calcium cadmium oxide (Ca3CdO4) in Pm-3m by r2SCAN (remark: without LO-TO splitting) → top optical phonon 391 cm-1
BaSr2V2O8 in R-3m by r2SCAN+rVV10 (remark: without LO-TO splitting) → top optical phonon 884 cm-1
LiGaSi2As4 in I-4 by r2SCANh (remark: without LO-TO splitting) → top optical phonon 460 cm-1
lanthanum tantalum oxide (LaTaO4) in C2/c by HSEsol (remark: without LO-TO splitting) → top optical phonon 822 cm-1; vs measured: LaTaO4 (P21/c): highest zone-centre phonon 832 cm⁻¹ (polycrystal, 97.5% dense, infrared reflectivity fit)